Within PBE0, Cd2 Hg1 Mg1 Te4 in Pm (external pressure of 4 GPa) is found to have a volume per atom of 32 Å3/atom. Within GGA-PBEsol, Ca1 F6 Re1 in R-3 is found to have a volume per atom of 18 Å3/atom. Hg1 Pb3 Se4 in P4/mmm was studied in r²SCAN, where its volume per atom equals 28 Å3/atom. triiron silicide in Fm-3m (uniaxial strain ε = -1.2% along [110]) was studied in GGA-PBEsol, where its volume per atom equals 11 Å3/atom. Measurements on unstrained Fe3Si (Fm-3m) find a volume of 11.34 Å³/atom (diffraction). Ca3Hf2ZrO9 in Cmmm was studied in r²SCAN, where its volume per atom equals 14 Å3/atom. H2 Li1 N1 in P-42₁m was studied in rev-vdW-DF2, where its volume per atom equals 8 Å3/atom. In the lab, H2 Li1 N1 (I-4) shows a volume of 8.13 Å³/atom (diffraction). 1T-titanium diselenide was studied in vdW-DF3-opt1, where its volume per atom equals 21 Å3/atom. As measured, TiSe2 (P-3m1) has a volume of 21.60 Å³/atom (diffraction). chalcopyrite CuTlSe₂ was studied in r²SCAN, where its volume per atom equals 26 Å3/atom. Experimentally, it has a volume of 24.81 Å³/atom (diffraction).